Simulation summary

According to GGA-PBE, ZnNa<sub>2</sub>Ge<sub>2</sub>S<sub>6</sub> (Cc) (remark: it relaxed far from the starting structure) has a V/N of 24.5 Å3/atom. Experimentally, it has a volume of 22.68 Å³/atom (293 K, diffraction).
At the PBE+D3 level, In<sub>2</sub>Li<sub>2</sub>SiS<sub>6</sub> (Cc) shows a V/N of 21.3 Å3/atom. Measurements on In2Li2SiS6 (Cc) find a volume of 21.87 Å³/atom (296 K, diffraction).